Simulation summary

Sc3InN4 (space group C2/m), -1.5% uniaxial strain along [001] by GGA-PBE → lattice constant a 14.02 Å, lattice constant b 3.242 Å, lattice constant c 10.49 Å, density 5.395 g/cm³, mean distance to the nearest neighbour 2.237 Å, shortest distance from N to its first shell of neighbours 2.203 Å
NbTiN2 (space group No. 123), uniaxial [110] strain of -0.5% by rev-vdW-DF2 → density of states within about 0.2 eV of the Fermi level 0.458 states/eV per atom, mean Fermi velocity 7.934 10⁵ m/s, energy relative to the unstrained cell 0.540 meV/atom, uniaxial stress, positive in tension -3.210 GPa
lead bromide (PbBr2), sheet by r²SCAN → hole mass (harmonic mean over directions) 2.164 m_e, mean in-plane Young's modulus of the sheet 14.83 N/m
NbSTe, sheet by WC → density of states within about 0.2 eV of the Fermi level 1.144 states/eV per atom
sodium hydroxide (NaOH) (space group No. 160), strained +2.25% in shear between [0001] and [11-20] by GW (G0W0 from PBEsol) → calculated smallest direct gap 6.362 eV
SnZrSe4, sheet by revPBE → work function 5.70 eV
TiTaNbSi6 (space group P2) by GGA-PBEsol → formation energy -0.65 eV per atom
magnesium phosphide (Mg3P2) (space group No. 224) by HSE → calculated band gap 1.75 eV; vs measured: Mg3P2 (Ia-3): band gap = 1.6 eV (approximate value)
Na6CTe (space group No. 47) by PBE+D3 → calculated band gap 0.00 eV
InSc4N5 (space group No. 166), (0001)-plane biaxial strain: -1.5% by GGA-PBEsol → strain normal to the (0001) plane 0.754 %
Mn2Li7KO6 (space group No. 12) by PBE+U → magnetic moment 0.00 μB per atom
Al2GaScN4 (space group No. 111) by GGA-PBE → electron effective mass 0.31 electron masses
L12 Ni3Ge by DFT-LDA → mean Fermi velocity 1.662 10⁵ m/s, shear modulus (Hill average) 105.7 GPa, Young's modulus (Hill average) 277.2 GPa, elastic constant C11 353.6 GPa, elastic constant C12 189.6 GPa, elastic constant C44 125.4 GPa; vs measured: C11 = 263 GPa (single crystal), C12 = 143 GPa (single crystal), C44 = 103 GPa (L12)
h-boron nitride, uniaxial [0001] strain of -1.6% by DFT-LDA → calculated band gap 3.28 eV; vs measured: unstrained BN (hexagonal, P63/mmc): band gap = 6.0 eV
Nb2Ta4C3N3 (space group No. 189) by GGA-PBEsol → lattice constant a 5.154 Å, lattice constant c 5.704 Å, density 12.50 g/cm³, mean distance to the nearest neighbour 2.225 Å
β-RuP4 (space group P-1) by GGA-PBEsol → lattice constant a 4.696 Å, lattice constant b 7.130 Å, lattice constant c 7.507 Å, density 4.878 g/cm³, mean distance to the nearest neighbour 2.210 Å; vs measured: a = 4.713 Å (diffraction, on the paper's own axes), density = 4.84 g/cm³ (h (triclinic), 298 K, X-ray density)